Computed values

Calculations on a Bi-for-Sb substitution (BiSb) in pyrite-type gold diantimonide (dopant: Bi, 12.5%) with PBEsol yield a D(E) averaged from about 0.4 eV below to about 0.4 eV above E$_{F}$ of 0.417 states/eV per atom.
With PBEsol, we obtain for a thin (010)-oriented layer of TaNb (~14 Å thick ({110} of the parent cubic lattice)) a theoretical band gap of 0.00 eV.
Calculations on Zn₃SSeTe [P3m1] with HSE06@PBE yield a theoretical maximum gap around the Fermi energy of 1.118 eV and a theoretical ε(lowest unoccupied) − ε(highest occupied) of 1.118 eV.
With rSCAN, we obtain for a thin (110)-oriented layer of aluminum nitride (AlN) (~11 Å thick, outermost Al replaced by B) a theoretical lowest direct band-gap energy E$_{dir}$ of 1.931 eV.
Calculations on the (0 1 0) facet of antimony telluride (Sb$_{2}$Te$_{3}$) [Immm, orthorhombic] (film thickness 9.4 Å) with PBEsol (remark: doubtful) yield a D(E) averaged from about 0.2 eV below to about 0.2 eV above E$_{F}$ of 0.458 states/eV per atom.
With HSE06, we obtain for an Al-for-Si substitution (AlSi) in orthorhombic silicon diselenide [Ibam, orthorhombic] (doped with 8.33% aluminum and biaxially strained by +1% in the (100) plane) (remark: doubtful: a missing or small moment may come from starting with too little spin, or none) a theoretical maximum gap around the Fermi energy of 2.377 eV, a net spin magnetization integrated over the cell of 0.000 μ_B and a maximum site-projected spin moment of 0.000 μ_B. As measured, undoped SiSe2 (phase not stated) has a band gap of 2.4 eV.
Calculations on a 2D sheet of Bi$_{3}$Sb$_{3}$Se$_{2}$STe$_{6}$ with LDA (remark: doubtful) yield an E$_{vac}$ − E$_{VBM}$ of 5.17 eV.
Calculations on the (0 0 1) facet of orthorhombic TiNiSi (film thickness 10.5 Å) with PBE yield a work function of 3.90 eV.
With rVV10, we obtain for a 2D sheet of SnGeSe$_{2}$ [Pmc2$_{1}$, orthorhombic] (1-layer-thick film) (remark: doubtful) a CBM depth below vacuum of 3.85 eV.
Calculations on a S-for-N substitution (SN) (next to 3 Hf, 1 Ti and 2 Zr) in Hf$_{2}$ZrTiN$_{4}$ [P-1, triclinic] (sublattice concentration 1/16) with MACE-MPA-0 (machine-learned potential) yield an energy of substitution of 2.24 eV.
With MACE-MPA-0 (machine-learned potential), we obtain for A-type lanthanum oxide a V/N of 16.5 Å3/atom. Measurements on La2O3 (Ia-3) find a volume of 18.62 Å³/atom (diffraction).
With r2SCAN, we obtain for an Al-for-Si substitution (AlSi) (site 1 of 2) in Sn$_{2}$Si$_{3}$Ge$_{5}$ [I-4m2, tetragonal] (sublattice concentration 1/9) (remark: doubtful: it includes the strain energy of another functional's geometry) an energy of substitution of 0.07 eV.
With PBE, we obtain for a neutral N vacancy (next to 3 Si and 1 Zn) in ZnSiN2 [R3m] (28-atom cell) a theoretical maximum gap around the Fermi energy of 0.623 eV and a theoretical ε(lowest unoccupied) − ε(highest occupied) of 0.000 eV.
Calculations on the (1 1 0) facet of B2 TiZn [Pm-3m, cubic] (film thickness 4.4 Å) with PBEsol yield a work function of 4.41 eV.
Calculations on the (10-10) surface of wurtzite CdS [P63mc] (3.6 Å film) with PBE+D3(BJ) (remark: doubtful: it includes the strain energy of another functional's geometry) yield a surface energy γ of 0.41 J m-2.
With PBE, we obtain for Rb$_{2}$MnHgF$_{6}$ [Fm-3m, cubic] a maximum site-projected spin moment of 2.817 μ_B.